DFT results

We ran DFT (PBEsol) on Pb3SnTi2O9 (space group No. 25) and found that its B0 is 110 GPa.
We ran EAM (force field) on AgCuAl (space group No. 156) and found that its mean atomic volume is 15.4 A^3/atom.
We ran rVV10 on PbGe5C2 (space group P3m1) (at 16 GPa) (remark: doubtful: the k-mesh, or the interpolation on it, may be too coarse) and found that its average DOS within approximately ±0.2 eV of the Fermi level is 0.255 states/eV per atom.
When AgTaO3 (space group No. 167) is calculated with r2SCAN meta-GGA, the a is 5.526 Å, the c lattice constant is 13.79 Å, the density is 9.204 g/cc and the nearest-neighbor distance averaged over all atoms is 2.081 Å. Experimentally, AgTaO3 (perovskite type) has a density of 9.244 g/cm³ (X-ray cell volume).
When PbSi3C2Ge2 (space group No. 156) (at 2 GPa) is calculated with rev-vdW-DF2, the mean atomic volume is 16.2 A^3/atom.
We ran SevenNet-l3i5 (machine-learned potential) on NaEuZn2 (space group P4/mmm) (remark: not the ground state) and found that its min. optical phonon freq. at Γ (imag. as negative) is 67.39 cm-1.
When LiAuO (space group No. 70) (-0.75% uniaxial strain along [100]) is calculated with HSE06@PBE, the computed minimum direct band gap is 1.408 eV.
When AlRhCu2 (space group P2/m) (on the lattice of AlAgCu2) is calculated with DFT (PBE), the nearest-neighbor distance averaged over all atoms is 2.691 Å and the ⟨dNN⟩ (Rh site, 12-fold coordination) is 2.725 Å.
We ran SevenNet-0+D3(BJ) (machine-learned potential) on Cu2Cd3Sn3O8 (space group C2) (remark: doubtful: it relaxed to a cell whose proportions differ from the given one's by over 8%; without LO-TO splitting) and found that its top zone-centre optical mode is 598 cm-1.
We ran PBE+D3(BJ) on CdGa2As2 (space group No. 65) (at 2 GPa) and found that its mean atomic volume is 19.8 A^3/atom.
When Fe2Co3Ni3 (space group No. 47) is calculated with EAM (force field), the mean atomic volume is 11.2 A^3/atom.
We ran GFN1-xTB (tight binding) on a sheet of PtS2 and found that its average in-plane Young's modulus of the sheet is 50.72 N/m.
When rock-salt AgCl (space group No. 225) (+2.25% shear strain between [110] and [001]) is calculated with RPBE+D3, the ΔE vs. the undeformed cell is 0.126 meV atom⁻¹ and the σ_shear is 0.076 GPa.
We ran SevenNet-0+D3(BJ) (machine-learned potential) on cubic perovskite NaTaO3 (-3% uniaxial strain along [001]) (remark: without LO-TO splitting) and found that its top zone-centre optical mode is 688 cm-1.
We ran PW91 on a two-dimensional structure of MgBr2 (remark: without LO-TO splitting) and found that its top zone-centre optical mode is 324 cm-1.
We ran optB88-vdW on PbTiCO (space group No. 156) and found that its enthalpy of formation is -0.67 eV per atom.
We ran DFT (PBE) on BiFe2AlO6 (space group No. 146) (+1.2% shear strain between [1-100] and [0001]) and found that its largest atomic spin magnetic moment is 3.710 μ_B, its ΔE vs. the undeformed cell is 0.260 meV atom⁻¹ and its σ_shear is 0.629 GPa.
We ran mBJ on ordered Cd0.5Zn0.5Te (space group No. 156) (+1.5% biaxial strain in the (0001) plane) and found that its computed minimum direct band gap is 1.769 eV.
We ran DFT (PBE) on rutile TiO2 (+1.5% biaxial strain in the (001) plane) and found that its min. optical phonon freq. at Γ (imag. as negative) is -124.8 cm-1, its relative permittivity εr (electronic contribution, averaged over directions) is 7.828 and its long-wavelength refractive index n∞ averaged over polarisation directions is 2.798. Measurements on unstrained TiO2 (P42/mnm) find an electronic permittivity of 6.34 (average over crystal directions). Measurements on unstrained TiO2 (rutile, P42/mnm) find a refractive index of 2.903 (at 589 nm, higher of two principal indices).
When AgCrS2 (space group R3m) (spins ferromagnetic) is calculated with r2SCAN meta-GGA, the largest atomic spin magnetic moment is 2.821 μ_B. As measured, AgCrS2 (R3m) has an ordered moment of 2.66 μB (for Cr, at 1.5 K, by neutron diffraction, on a powder).
When Sc2Ge2Te5 (space group No. 164) (P-3m1 order with 14% unlike pairs) is calculated with rev-vdW-DF2, the mean atomic volume is 28.6 A^3/atom.
We ran MACE-MPA-0 (machine-learned potential) on zinc-blende HgSe (space group No. 216) (+1.2% biaxial strain in the (111) plane) (remark: without LO-TO splitting) and found that its top zone-centre optical mode is 103 cm-1. When unstrained HgSe (F-43m) is measured, the highest zone-centre phonon is 133 cm⁻¹ (90 K, Raman scattering).
When PbMg2SeTe2 (space group No. 44) is calculated with r2SCAN meta-GGA, the computed energy band gap is 1.59 eV.
We ran DFT (PBE) on IrRu3O8 (space group No. 65) and found that its mean atomic volume is 10.7 A^3/atom.